Calculated properties

MACE-MPA-0 (machine-learned potential) predicts that CuSn2ZnO4 [P4/nmm, tetragonal] (remark: doubtful: it includes the strain energy of another functional's geometry) has a heat of formation of -1.15 eV atom⁻¹. PBEsol gives Mg3SSe2 [P3m1, trigonal] an elastic-constant Debye temperature TD of 267.5 K. PBE gives SrZrGa2Pb2 [Amm2] a density ρ of 7.408 g/cm³, an average nearest-neighbor distance ⟨dNN⟩ of 2.957 Å, a unit cell dimension a of 4.357 Å, a lattice parameter b of 4.395 Å, a lattice constant c of 17.15 Å and an average distance from the Sr site to its 12 nearest neighbors of 3.601 Å. PET-OMat-S (machine-learned potential) predicts that GaVCGe [R3m] has an arithmetic mean of the Voigt and Reuss shear moduli of 24.08 GPa, an E_VRH of 66.77 GPa, an elastic stiffness constant C11 of 116.8 GPa, an elastic stiffness constant C12 of 77.88 GPa, an elastic stiffness constant C13 of 83.59 GPa and an elastic stiffness constant C33 of 176.5 GPa. HSE06 gives Mg2AsBr [R3m, rhombohedral] a calculated E_gap of 0.85 eV. r2SCAN predicts that NbSiC2 [P3m1] has a heat of formation of -0.12 eV atom⁻¹. PBE predicts that Y2GeO5 [C2/c] (+0.8% biaxial strain in the (001) plane) has a unit cell dimension a of 15.05 Å, a lattice parameter b of 6.976 Å, a lattice constant c of 10.55 Å, a density ρ of 4.670 g/cm³, an average nearest-neighbor distance ⟨dNN⟩ of 1.936 Å and a minimum first-shell coordination distance d_min of Ge of 1.763 Å. In the lab, Y2GeO5 (C2/c) shows b = 6.829 Å (300 K, powder XRD, on the paper's own axes). In the lab, unstrained Y2GeO5 (phase not stated) shows a density of 4.83 g/cm³. PBEsol predicts that ScYGa2O6 [R32] (at 4.5 GPa) has a unit cell dimension a of 5.325 Å, a lattice constant c of 12.68 Å, a density ρ of 5.908 g/cm³, an average nearest-neighbor distance ⟨dNN⟩ of 1.975 Å and an average distance from the Ga site to its 6 nearest neighbors of 1.950 Å. PBEsol predicts that TiSiO4 [P2, monoclinic] (biaxial ε∥ = +1.5%, (100) plane) has a unit cell dimension a of 5.828 Å, a lattice parameter b of 5.412 Å, a lattice constant c of 9.378 Å, a density ρ of 2.357 g/cm³, an average nearest-neighbor distance ⟨dNN⟩ of 1.677 Å and a minimum first-shell coordination distance d_min of O of 1.625 Å. PBE gives Lu4O3Se3 [Cm, monoclinic] a heat of formation of -2.69 eV atom⁻¹. PBE predicts that TaNb2N3 [Amm2, orthorhombic] (+2% axial strain in the [100] direction) has a calculated E_gap of 0.00 eV. mBJ gives Hg2TiSe4 [I-4] a calculated min. direct gap of 1.571 eV. GW (G₀W₀@PBE) predicts that rock-salt KF has a calculated min. direct gap of 9.809 eV. In the lab, KF (Fm-3m) shows a band gap of 10.8 eV (rock salt, mostly low-temperature values). rev-vdW-DF2 predicts that CdSnO2 [P4mm, tetragonal] has an electron effective mass m* of 0.38 m₀. PBEsol+D3 predicts that ordered GaTe0.5Se0.5 [P3m1, trigonal] has an atomic volume of 26.9 Å³/atom. PBEsol predicts that ordered Mg0.125Zn0.875S [Pm, monoclinic] has a heat of formation of -0.88 eV atom⁻¹. rev-vdW-DF2 predicts that MnPS3 [C2/m, monoclinic] (biaxial ε∥ = -3%, (001) plane) has a maximum first-shell S–neighbour separation r_max of 2.030 Å and an out-of-plane strain normal to (001) of 1.290 %. PBE predicts that GeSnO3 [Amm2] (remark: doubtful) has a calculated E_gap of 1.00 eV. PBEsol predicts that ordered Ta0.2Nb0.8C [C2/m, monoclinic] (+3% axial strain in the [010] direction) has an atomic volume of 11.2 Å³/atom. LDA predicts that Ti4Ni4GeSi3 [Pm, monoclinic] has a DOS within ~0.4 eV of EF of 0.540 states/eV per atom. r2SCAN gives CoAgSn8 [C222, orthorhombic] a DOS within ~0.2 eV of EF of 0.370 states/eV per atom. rev-vdW-DF2 predicts that La2AuAlSe5 [P3m1, trigonal] has an atomic volume of 27.5 Å³/atom. vdW-DF-cx gives ordered ZnS0.5Te0.5 [R3m, rhombohedral] a minimum optical phonon frequency ω_min at the Γ point (imaginary modes negative) of 45.20 cm^-1. HSEsol predicts that an ultrathin sheet of ordered InSe0.5S0.5 has an electron affinity (EA) of 4.14 eV. PBE gives an ultrathin sheet of InSe (isotropic in-plane strain of +1%) (remark: without LO-TO splitting) a highest optical phonon frequency at Γ of 214 cm^-1. r2SCAN gives Nb3Sn [Pm-3m] (-0.5% biaxial strain in the (111) plane) an atomic volume of 18.6 Å³/atom. When unstrained Nb3Sn (Pm-3n) is measured, the volume is 18.64 Å³/atom (diffraction). PBEsol gives Zr2CN [P4/mmm] (+3% uniaxial strain along [001], other dimensions held) a minimum optical phonon frequency ω_min at the Γ point (imaginary modes negative) of 204.5 cm^-1. r²SCAN+rVV10 gives Ca2ZrRuO6 [P4/mmm, tetragonal] a magnetic moment of 0.21 Bohr magnetons per atom. PBEsol predicts that MnPt [P4/mmm, tetragonal] (biaxial ε∥ = +1%, (001) plane) has a magnetic moment of 0.00 Bohr magnetons per atom. PBEsol gives Cd2HgS2Se [P3m1] (remark: doubtful) an arithmetic mean of the Voigt and Reuss shear moduli of 14.77 GPa, an E_VRH of 40.83 GPa, an elastic stiffness constant C11 of 81.85 GPa, an elastic stiffness constant C12 of 49.16 GPa, an elastic stiffness constant C13 of 41.83 GPa and an elastic stiffness constant C33 of 90.21 GPa. MACE-MPA-0 (machine-learned potential) gives Cu2MgSiS4 [P-3m1, trigonal] (remark: without LO-TO splitting) a highest optical phonon frequency at Γ of 450 cm^-1. r2SCAN predicts that MoN [P63/mmc, hexagonal] (biaxial ε∥ = -1.6%, (0001) plane) has a minimum optical phonon frequency ω_min at the Γ point (imaginary modes negative) of 116.8 cm^-1.